First-principles data

Q: What does GGA-PBEsol give for zinc-blende GaN [F-43m]?
A: The conduction-band effective mass is 0.16 m_e.
In experiments on it, the electron mass is 0.15 m_e (zincblende, band edge).

Task: estimate the r²SCAN result for CoCuAl2 [Fm-3m].
Answer: elastic stiffness c44 127.2 GPa, Drude ħω_p (rms average over x, y and z) 6.288 eV, ρ0λ averaged over transport directions 7.888 10⁻¹⁶ Ω m², isotropic Poisson ratio (VRH) 0.303, polycrystalline P-wave velocity 6.604 km s⁻¹ and polycrystalline transverse sound velocity 3.511 km s⁻¹

Task: estimate the PET-OMat-S (machine-learned potential) result for wurtzite AlN [P63mc].
Answer: atomic volume 10.6 Å^3/atom
Measurements on it find a volume of 10.43 Å³/atom (diffraction).

Task: estimate the GGA-PBEsol result for TaWN2 [Imm2].
Answer: bulk resistivity at room temperature 20.7 μΩ cm